O$_{30}$Ti$_7$W$_6$ in P3, #143 by r2SCAN meta-GGA => average volume per atom 12 Å³ per atom
CoGaGe in Pnma, #62 by r2SCAN meta-GGA => average volume per atom 14 Å³ per atom
C$_4$Hf$_3$Ti in Cmmm, #65 by r2SCAN meta-GGA => average volume per atom 12 Å³ per atom
Si$_2$TbTh$_2$ in P4/mbm, #127 by r2SCAN meta-GGA => average volume per atom 25 Å³ per atom
wurtzite zinc monoxide in P6$_3$mc, #186 by r²SCAN+rVV10 => average volume per atom 12 Å³ per atom; vs measured: volume = 11.90 Å³/atom (293 K, diffraction)
Co$_4$FePr in P-6m2, #187 by r2SCAN meta-GGA => average volume per atom 15 Å³ per atom
CoNiSi in Pnma by r2SCAN meta-GGA => average volume per atom 11 Å³ per atom
Rb2P2S6 in Immm by r²SCAN+rVV10 => average volume per atom 27 Å³ per atom
PSTh in P4/nmm, #129 by r2SCAN meta-GGA => average volume per atom 22 Å³ per atom
Si$_3$Th$_2$ in Imm2, #44 by r2SCAN meta-GGA => average volume per atom 23 Å³ per atom
Fe$_4$Li$_8$O$_{11}$ in P1, #1 by PBE0 => average volume per atom 9 Å³ per atom
AgCaMg in Pnma, #62 by r2SCAN meta-GGA => average volume per atom 25 Å³ per atom
Br$_2$Ca$_3$Si in Immm, #71 by r2SCAN meta-GGA => average volume per atom 29 Å³ per atom
O$_5$Sr$_2$W in Pnma, #62 by HSE06 hybrid DFT => average volume per atom 16 Å³ per atom
BrCl$_2$Si in C2/m, #12 by rev-vdW-DF2 => average volume per atom 30 Å³ per atom
BCoFe in Fmmm, #69 by r2SCAN meta-GGA => average volume per atom 9 Å³ per atom
TaNi in R-3m by r2SCAN meta-GGA => average volume per atom 14 Å³ per atom
As$_2$BaMgSr in Cmc2$_1$, #36 by r²SCAN+rVV10 => average volume per atom 30 Å³ per atom
Cd$_2$O$_4$Ti in P4$_3$22, #95 by r2SCAN meta-GGA => average volume per atom 13 Å³ per atom
Zn2SnS4 in I-42m by HSE06 hybrid DFT => average volume per atom 23 Å³ per atom
Al$_5$Mn$_6$Ti in Immm, #71 by r2SCAN meta-GGA => average volume per atom 14 Å³ per atom
zinc molybdenum oxide in P2/c, #13 by r²SCAN+U => average volume per atom 11 Å³ per atom; vs measured: ZnMoO4 (P-1): volume = 14.27 Å³/atom (diffraction)
PuNi3-type ThFe3 in R-3m by r2SCAN meta-GGA => average volume per atom 16 Å³ per atom; vs measured: volume = 16.27 Å³/atom (diffraction)
GaH$_4$Sr$_4$Zn$_3$ in Pmm2, #25 by r2SCAN meta-GGA => average volume per atom 22 Å³ per atom
Cu$_2$PbS$_2$Te in Cmc2$_1$, #36 by DFT (PBEsol) => average volume per atom 23 Å³ per atom
O$_6$ScV$_2$ in P-1, #2 by r²SCAN+U => average volume per atom 11 Å³ per atom
AlFe$_3$Mn$_2$ in Cmmm, #65 by r2SCAN meta-GGA => average volume per atom 13 Å³ per atom
FeGeLiO$_4$ in R3, #146 by r²SCAN+U => average volume per atom 13 Å³ per atom
Ag$_8$Rh in I4/mmm, #139 by r2SCAN meta-GGA => average volume per atom 17 Å³ per atom
anti-Ruddlesden-Popper Ca4Sb2O in I4/mmm by r2SCAN meta-GGA => average volume per atom 26 Å³ per atom; vs measured: volume = 25.53 Å³/atom (diffraction)
Al$_3$NiZr$_2$ in R-3m, #166 by r2SCAN meta-GGA => average volume per atom 17 Å³ per atom
GeMnPd in P-62m, #189 by r2SCAN meta-GGA => average volume per atom 15 Å³ per atom; vs measured: volume = 15.17 Å³/atom (diffraction)